Na2PbUF8 in #47 was studied in HSE06, where its calculated band gap equals 3.6 eV.

Within HSE06, Sr3YCo2O8 in #6 is found to have a calculated band gap of 0.0 eV.

orthorhombic lanthanum carbonate hydroxide in #19 was studied in HSE06, where its calculated band gap equals 7.3 eV.

Sc2Se in P-3m1 was studied in HSE06, where its calculated band gap equals 0.0 eV.

BaMg2V2O8 in #142 was studied in HSE06, where its calculated band gap equals 5.2 eV.

KYCuS3 in #11 was studied in r2SCAN+rVV10, where its calculated band gap equals 0.0 eV.

15R-zinc sulphide was studied in HSE06, where its calculated band gap equals 3.4 eV. Measurements on ZnS (β, F-43m) find a band gap of 3.54 eV (300 K).

Within HSE06, Ca2Pt6Ge in #12 is found to have a calculated band gap of 0.0 eV.

Within HSE06, Na3Li3CoCl8 in #166 is found to have a calculated band gap of 4.5 eV.

Within r²SCAN, Pt2MnGe in Cmcm is found to have a calculated band gap of 0.0 eV.

Within HSE06, Bi2Se2S in #166 is found to have a calculated band gap of 0.8 eV.

LiYUSe4 in #74 was studied in HSE06, where its calculated band gap equals 2.2 eV.

Within r²SCAN, In2ZrF6 in #164 is found to have a calculated band gap of 1.3 eV.

Sr2ScGaTe5 in Cmc21 was studied in HSE06, where its calculated band gap equals 1.3 eV.

Within GW (G0W0 from r2SCAN), Sr2Zn2As3 in #12 is found to have a calculated band gap of 0.8 eV.

Within HSE06, iron tetrafluoride in #14 is found to have a calculated band gap of 3.2 eV.

BiCo2GaS6 in #11 was studied in HSE06, where its calculated band gap equals 1.1 eV.

Within GW (G0W0 from r2SCAN), pyrite-type SiN2 is found to have a calculated band gap of 7.3 eV.

C13H16O4 in #2 was studied in HSE06, where its calculated band gap equals 3.7 eV.

Within HSE06, RbLaTiO4 in #129 is found to have a calculated band gap of 4.1 eV.

Cs6CdCl8 in #225 was studied in HSE06, where its calculated band gap equals 5.2 eV.

Bi2ZnFeO6 in #99 was studied in HSE06, where its calculated band gap equals 0.2 eV.

Within HSE06, La2AgAl3Ge4 in P-4m2 is found to have a calculated band gap of 0.0 eV.

KPuVCl6 in P-31c was studied in r2SCAN+U, where its calculated band gap equals 1.5 eV.

Na3Np3SnS8 in #166 was studied in HSE06, where its calculated band gap equals 0.0 eV.

Within r²SCAN, Y6C3OS2 in #12 is found to have a calculated band gap of 0.0 eV.

Within r2SCAN+rVV10, Os2OCl8 in #12 is found to have a calculated band gap of 0.7 eV.

Within HSE06, Cs2UO2(P2O7) in Pmmn is found to have a calculated band gap of 4.4 eV.

CaMg6NiO8 in #123 was studied in HSE06, where its calculated band gap equals 5.0 eV.

Within HSE06, Ag5InF8 in #12 is found to have a calculated band gap of 2.3 eV.

PrLuSe3 in #63 was studied in r2SCAN+rVV10 (remark: 4f levels left out), where its calculated band gap equals 0.7 eV. In experiments on it, the optical gap is 1.56 eV (at an unstated temperature, by diffuse reflectance).

PdCm2O4 in #64 was studied in r²SCAN, where its calculated band gap equals 0.0 eV.